First-principles data

[Stillinger-Weber (force field)] wurtzite gallium nitride, uniaxial strain ε = -0.5% along [11-20]: cell volume per atom = 11.5 A^3/atom [experimental value: unstrained GaN (P63mc): volume 11.52 Å³/atom (diffraction)]
[r2SCAN+rVV10] indium monosulfide (InS) (P-6m2, No. 187): computed direct band gap = 1.206 eV [experimental value: InS (orthorhombic, Pnnm): smallest direct gap 2.58 eV (single crystal, 10 K, optical absorption)]
[DFT-PBEsol] Li2SrNb2O7 (Cmcm, No. 63), uniaxial strain ε = -1% along [010]: E_strained − E_unstrained = 0.874 meV/atom, applied uniaxial stress (σ > 0 for tension) = -2.253 GPa
[PET-OMat-S (machine-learned potential)] NbTiCr2N2 (P4mm, No. 99): Hill shear modulus = 144.5 GPa, Young's modulus (Voigt–Reuss–Hill average) = 365.4 GPa, elastic stiffness constant C11 = 436.3 GPa, elastic stiffness constant C12 = 183.0 GPa, elastic stiffness constant C13 = 156.8 GPa, elastic stiffness constant C33 = 459.9 GPa